Computed values

We ran DFT (PBEsol) on TiZrSr2O6 (Amm2) (at a pressure of 4 GPa) (remark: doubtful) and found that its orientationally averaged effective hole mass (harmonic average) is 1.341 m₀.
When In3Y2Ag3 (P-6m2) is calculated with PET-OMat-S (machine-learned potential), the enthalpy of formation is -0.08 eV atom⁻¹.
We ran PBE+U on CoCs3F5 (P4/mbm) and found that its cell volume per atom is 24.1 A^3/atom.
As measured, unstrained ZnO (P63mc) has a volume of 11.90 Å³/atom (293 K, diffraction). We ran WC on wurtzite ZnO (P63mc) (-1.5% equibiaxial strain in (0001)) and found that its cell volume per atom is 11.7 A^3/atom.